r²SCAN+D3(BJ)-ATM run on RbScO2 in P63/mmc, #194, at 4.5 GPa finished: mean atomic volume = 14.0 Å3/atom; vs measured: RbScO2 (P63/mmc) at ambient pressure: volume 14.63 Å³/atom (diffraction)
EAM (force field) run on Au2CuAl3 in P-3m1, #164 finished: mean atomic volume = 16.6 Å3/atom
BLYP run on full-Heusler TiCo2Si finished: mean atomic volume = 12.4 Å3/atom
LDA run on ZrRuNiSi2 in I-4m2 finished: mean atomic volume = 14.0 Å3/atom
r²SCAN run on stannite Ag2CdSnSe4 finished: mean atomic volume = 28.0 Å3/atom
GGA-PBEsol run on NiAs-type magnesium selenide, -0.75% biaxial strain parallel to (0001) finished: mean atomic volume = 20.0 Å3/atom
SevenNet-l3i5 (machine-learned potential) run on IrN2 in P21/c, -2.4% uniaxial strain along [010] finished: mean atomic volume = 9.3 Å3/atom
BLYP run on ordered Sr0.5Ca0.5NiC in Fmmm, #69 finished: mean atomic volume = 17.5 Å3/atom
LDA run on CaSnO3 (calcium stannate) in Imma, #74 finished: mean atomic volume = 12.4 Å3/atom; vs measured: CaSnO3 (Pm-3m): volume 10.97 Å³/atom (diffraction)
PET-MAD-S 1.6 (machine-learned potential) run on BaLu2ZnSe5 in I4/mcm, #140 finished: mean atomic volume = 24.3 Å3/atom
r²SCAN+rVV10 run on HfScCu in P4/mmm, #123 finished: mean atomic volume = 18.7 Å3/atom
HSE run on CuInSO in C2/m, #12 finished: mean atomic volume = 17.6 Å3/atom